Simulation summary

| compound | symmetry | case | theory | remark | result | experiment |
|---|---|---|---|---|---|---|
| tetragonal BiAl2S4 | P4/nnc, No. 126 | - | r²SCAN | - | strongest infrared line wavenumber 416 cm^-1; band strength A of the most intense IR absorption 1151 km/mol; total infrared intensity 3729 km/mol; largest ωLO among the polar modes 528 cm^-1 | - |
| monoclinic indium monoselenide | - | - | HSE06 + spin-orbit coupling | - | relaxation-time-normalized electrical conductivity of the undoped crystal at 900 K 0.00053 ×10¹⁸ per Ω m s | - |
| monoclinic LiYb2Cl5 | C2/c, No. 15 | - | r²SCAN | - | phonon cutoff frequency 340 cm^-1; highest longitudinal-optic mode frequency at the Brillouin zone centre 340 cm^-1; phonon band centre 151 cm^-1; θD (from mean phonon frequency) 290 K; largest gap in the phonon spectrum 39 cm^-1; ZPVE 28.1 meV atom⁻¹ | - |
| tetragonal Ag2MgSnS4 | P-42m, No. 111 | - | HSE06 + spin-orbit coupling | - | σa/τ (undoped, 900 K) 0.00045 ×10¹⁸ per Ω m s; relaxation-time-normalized electrical conductivity of the undoped crystal parallel to the c axis at 900 K 0.00038 ×10¹⁸ per Ω m s | - |
| rhombohedral Bi6WO12 | R-3, No. 148 | p-type carriers | HSE06 + spin-orbit coupling | - | Seebeck coefficient S at T = 300 K and doping concentration 1e+18 cm⁻³ 536 μV K⁻¹; Seebeck coefficient S at T = 300 K and doping concentration 1e+19 cm⁻³ 340 μV K⁻¹; Seebeck coefficient S at T = 300 K and doping concentration 1e+20 cm⁻³ 167 μV K⁻¹; Seebeck coefficient S at T = 300 K and doping concentration 1e+21 cm⁻³ 66 μV K⁻¹ | - |
| cubic RhSbS | P2_13, No. 198 | - | HSE06 + spin-orbit coupling | - | undoped Seebeck coefficient at 900 K 469 μV K⁻¹ | - |
| rhombohedral BiCuP2Se6 | R-3, No. 148 | - | r2SCAN+rVV10 | - | calculated minimum direct band gap with spin-orbit coupling 1.35 eV | BiCuP2Se6 (P-31c): band gap 1.2 eV (powder, 295 K, diffuse reflectance) |
| K3SiF7 | P4/mbm | holes | r2SCAN + spin-orbit coupling | The holes are so heavy that they may hop rather than move in bands, which the calculation assumes | highest power factor normalised by the relaxation time at 300 K 15 ×10¹⁰ W/(m K² s); highest power factor normalised by the relaxation time at 600 K 14 ×10¹⁰ W/(m K² s); highest power factor normalised by the relaxation time at 900 K 12 ×10¹⁰ W/(m K² s) | - |
| PbBiVO5 | P-1 | - | r²SCAN | - | first-neighbor distance r(V–O) 1.69 Å; first-neighbor distance r(Bi–O) 2.12 Å; first-neighbor distance r(Pb–O) 2.40 Å | - |
| orthorhombic La2CuInS5 | Pnma, No. 62 | 300 K | r²SCAN | - | lattice thermal conductivity along the a axis within a single 100 nm grain 0.82 W/m-K; b-axis κph within one 100 nm crystallite 1.5 W/m-K; intragrain lattice thermal conductivity along c for a grain size of 100 nm 0.75 W/m-K | - |
| orthorhombic BaCaSi | Pnma, No. 62 | - | r²SCAN | - | phonon cutoff frequency 254 cm^-1; highest longitudinal-optic mode frequency at the Brillouin zone centre 254 cm^-1; phonon band centre 137 cm^-1; θD (from mean phonon frequency) 262 K; largest gap in the phonon spectrum 11 cm^-1; ZPVE 25.4 meV atom⁻¹ | - |
| β-silver molybdate | - | - | r²SCAN | - | phonon cutoff frequency 866 cm^-1; phonon band centre 282 cm^-1; θD (from mean phonon frequency) 542 K; largest gap in the phonon spectrum 407 cm^-1; ZPVE 52.5 meV atom⁻¹; specific heat at constant volume at 298 K 0.381 kJ/(kg K) | - |
| trigonal TlMnAs3S6 | P31c, No. 159 | - | r2SCAN and PBEsol+U | - | largest energy harvesting figure of merit e31,f²/ε 0.14 GPa | - |
| cubic Zn4Te3Se | P-43m, No. 215 | - | r2SCAN+rVV10 | - | single-axis rms displacement u_rms (Zn, 298 K) 0.121 Å; single-axis rms displacement u_rms (Te, 298 K) 0.104 Å; single-axis rms displacement u_rms (Se, 298 K) 0.103 Å | - |
| trigonal RbGaPH | P3m1, No. 156 | - | r²SCAN | - | u_rms,∥c(Rb, 298 K) 0.172 Å; rms thermal displacement of Rb atoms normal to the c axis at 298 K 0.144 Å; u_rms,∥c(Ga, 298 K) 0.110 Å; rms thermal displacement of Ga atoms normal to the c axis at 298 K 0.099 Å; u_rms,∥c(P, 298 K) 0.143 Å; rms thermal displacement of P atoms normal to the c axis at 298 K 0.089 Å | - |
| orthorhombic Tb2TiO5 | - | - | r²SCAN | - | single-axis rms displacement u_rms (Tb, 0 K) 0.030 Å; single-axis rms displacement u_rms (Ti, 0 K) 0.036 Å; single-axis rms displacement u_rms (O, 0 K) 0.055 Å | - |
| rhombohedral CdGa4P4S | R3m, No. 160 | 300 K | r²SCAN | - | cubic-to-harmonic force ratio in percent at classical thermal displacements 16; % of heat-carrying phonon scattering from 4ph processes 15; percentage contribution of tunneling to thermal conductivity 0.00 | - |
| monoclinic Sr2Mg3H10 | C2/m, No. 12 | p-type carriers | HSE06 + spin-orbit coupling | - | Seebeck coefficient S at T = 300 K and doping concentration 1e+18 cm⁻³ 582 μV K⁻¹; Seebeck coefficient S at T = 300 K and doping concentration 1e+19 cm⁻³ 385 μV K⁻¹; Seebeck coefficient S at T = 300 K and doping concentration 1e+20 cm⁻³ 200 μV K⁻¹; Seebeck coefficient S at T = 300 K and doping concentration 1e+21 cm⁻³ 63 μV K⁻¹ | - |
| orthorhombic ScNbO4 (scandium niobate) | Pnc2, No. 30 | - | r²SCAN | - | powder SHG coefficient 3.62 pm/V; max. d_SHG (all polarizations parallel) 4.97 pm/V; Miller δ 0.057 pm/V | - |
| β-Na2S2 | P63/mmc | - | r²SCAN | without LO-TO splitting | ω_max(Γ) 450 cm^-1 | highest zone-centre phonon 450 cm⁻¹ (powder, Raman) |
| rhombohedral SrCaTeSe | R3m, No. 160 | - | r2SCAN+rVV10 and r2SCAN | - | Fröhlich coupling constant α for electrons 1.38; electron polaron binding energy 37 meV; electron polaron effective mass 0.50 m_e; valence-band Fröhlich constant 1.60; binding energy of the hole polaron 43 meV; h⁺ polaron eff. mass 0.81 m_e | - |
| Sr2TbCu2GaO7 | Ima2 | - | r²SCAN | - | square root of the a-axis mean-square displacement of Sr at 298 K 0.076 Å; u_rms(Sr) along b at 298 K 0.093 Å; u_rms,∥c(Sr, 298 K) 0.091 Å; square root of the a-axis mean-square displacement of Tb at 298 K 0.070 Å; u_rms(Tb) along b at 298 K 0.067 Å; u_rms,∥c(Tb, 298 K) 0.066 Å | - |
| CsCl-type CoSi | Pm-3m | - | r²SCAN | - | phonon cutoff frequency 421 cm^-1; phonon band centre 263 cm^-1; θD (from mean phonon frequency) 504 K; largest gap in the phonon spectrum 0 cm^-1; ZPVE 48.8 meV atom⁻¹; specific heat at constant volume at 298 K 0.498 kJ/(kg K) | CoSi (phase not stated): Debye temperature 625 K (from elastic constants, calculated from measured elastic constants) |
| La2SF4 | R-3m | at 300 K | r²SCAN | - | median phonon MFP for thermal transport 11 nm; median group velocity of heat-carrying phonons 2.5 km/s; κ-weighted median phonon relaxation time 4.0 ps | - |